crystal & space group & system & theory & remark & volume [Å3/atom] & measured \\
\hline
GaAl$_2$As$_3$ & P3m1, #156 & - & DFT-PBEsol & - & 23.0 & - \\
Hf$_5$ZrO$_3$ & R3, #146 & - & DFT-HSE06 & - & 15.4 & - \\
NaMgAsO$_4$ & I$\bar{4}$, #82 & - & TM & - & 15.0 & - \\
V3Ni & Pm-3n & -3% uniaxial strain along [111] & DFT-r2SCAN & - & 12.4 & - \\
C$_6$NH$_6$Br$_3$ & P2$_1$/m, #11 & -3% (001) biaxial strain & r²SCAN+D3(BJ) & - & 13.5 & unstrained C6NH6Br3 (P21/m): volume = 14.00 Å³/atom (133 K, diffraction) \\
Na5InF8 & R-3m & - & DFT (LDA) & - & 13.9 & - \\
Mo$_2$Cr$_3$Fe & R$\bar{3}$m, #166 & - & DFT-r2SCAN & doubtful: a missing or small moment may come from starting with too little spin, or none & 12.6 & - \\
YCrFeCoC & Pmmm & - & DFT (LDA) & - & 11.6 & - \\
Ta$_3$Co$_2$Cu & P4/mmm, #123 & - & DFT-r2SCAN & - & 14.1 & - \\
ordered Hf$_{0.5}$Zr$_{0.5}$Fe$_2$ & F$\bar{4}$3m, #216 & +1% uniaxial strain parallel to [001] & DFT-PBEsol & - & 13.7 & - \\
Cs$_3$PSeS$_2$ & Cm, #8 & Cm-type order, 33% pairs of dissimilar atoms & DFT-PBEsol & - & 34.0 & - \\
AgCd$_2$AlSe$_4$ & P1, #1 & P1-type order, 50% pairs of dissimilar atoms & DFT-PBEsol & - & 26.1 & - \\